Computed values

monoclinic ordered Cd2Sn0.5Si0.5O4 in No. 12 by revPBE+D3(BJ) (remark: doubtful: it includes the strain energy of another functional's geometry) → energy of formation -1.4 eV per atom
orthorhombic K4As3 in No. 63 by DFT (PBEsol) → energy of formation -0.5 eV per atom
cubic Eu12Co6Sn in No. 204 by PBE+U → energy of formation 0.1 eV per atom
VMo2C3 in P-6m2 by DFT (PBEsol) (remark: doubtful: it includes the strain energy of another functional's geometry) → energy of formation -0.2 eV per atom
hexagonal Gd2IrZn3 in No. 194 by PBE+U → energy of formation -0.5 eV per atom
K2CdCoF6 in C2 by PBE+U → energy of formation -2.7 eV per atom
trigonal PtSeTe in No. 156 by DFT (PBE) (remark: doubtful: it includes the strain energy of another functional's geometry) → energy of formation -0.4 eV per atom
PF4I in P4/nmm by DFT (PBE) → energy of formation -1.8 eV per atom
orthorhombic ordered Sr0.5Ca0.5RuO3 in No. 44 by SevenNet-l3i5 (machine-learned potential) → energy of formation -1.8 eV per atom
monoclinic AuSbP2O7 in No. 5 by MACE-MPA-0 (machine-learned potential) → energy of formation -1.7 eV per atom
cubic Laves phase YAl2 by PET-MAD-S 1.6 (machine-learned potential) → energy of formation -0.6 eV per atom [experimental value: formation enthalpy -0.554 eV per atom (give or take 0.026, at 298 K, by high-temperature Calvet calorimetry)]
MoNbVSi6 in P2 by SevenNet-l3i5 (machine-learned potential) → energy of formation -0.5 eV per atom
rhombohedral ZrNb3C4 in No. 166 by SevenNet-l3i5 (machine-learned potential) → energy of formation -0.6 eV per atom
monoclinic NiCu2Al in No. 10 by revTPSS → energy of formation -0.2 eV per atom
10H-ZnS in P63mc, started as P63mc by SevenNet-l3i5 (machine-learned potential) → energy of formation -0.8 eV per atom [experimental value: ZnS (phase not stated): formation enthalpy -201 kJ/mol (298 K)]
Na2Ba6TaBiO12 in R-3 by MACE-MPA-0+D3(BJ) (machine-learned potential) → energy of formation -2.6 eV per atom
tetragonal HfAuGe in No. 139 by DFT (PBE) (remark: doubtful: it includes the strain energy of another functional's geometry) → energy of formation -0.4 eV per atom
trigonal PtCuAl3 in No. 156 by DFT (PBE) (remark: doubtful: it includes the strain energy of another functional's geometry) → energy of formation -0.6 eV per atom
tetragonal Ag2CuAl in No. 119 by DFT (PBE) → energy of formation -0.1 eV per atom
tetragonal Ba2SnTiO6 in No. 99 by SevenNet-l3i5 (machine-learned potential) → energy of formation -2.6 eV per atom
hexagonal WVS2Te2 in No. 187 by PET-OMat-S (machine-learned potential) (remark: doubtful: it includes the strain energy of another functional's geometry) → energy of formation -0.5 eV per atom
rhombohedral ordered Ge0.25Si0.75C in No. 160 by SCAN (remark: doubtful: it includes the strain energy of another functional's geometry) → energy of formation 0.6 eV per atom
Fe4CoMn2Ni in R3m by DFT-LDA → energy of formation 0.1 eV per atom
α′-CoFe by DFT (PBE) → energy of formation -0.1 eV per atom
orthorhombic FeTeSe in No. 31 by rSCAN (remark: doubtful: it includes the strain energy of another functional's geometry) → energy of formation -0.2 eV per atom
trigonal AgGaSeTe in No. 156 by PET-OMat-S (machine-learned potential) (remark: doubtful: it includes the strain energy of another functional's geometry) → energy of formation 0.0 eV per atom
ScVSiGe in Pmc21 by SevenNet-l3i5 (machine-learned potential) → energy of formation -0.4 eV per atom
Li2SrCdSb2 in Pmc21 by PET-MAD-S 1.6 (machine-learned potential) → energy of formation -0.8 eV per atom
TiSSe, sheet by DFT (PBEsol) → energy of formation -1.1 eV per atom
TaVC2 in P4/mmm by DFT-LDA (remark: doubtful: it includes the strain energy of another functional's geometry) → energy of formation -0.5 eV per atom
tetragonal ordered Cs0.6Rb0.4Cl in No. 123 by PET-MAD-S 1.6 (machine-learned potential) → energy of formation -2.2 eV per atom
GaAl5N6 in P-6m2 by PET-OMat-S (machine-learned potential) → energy of formation -1.2 eV per atom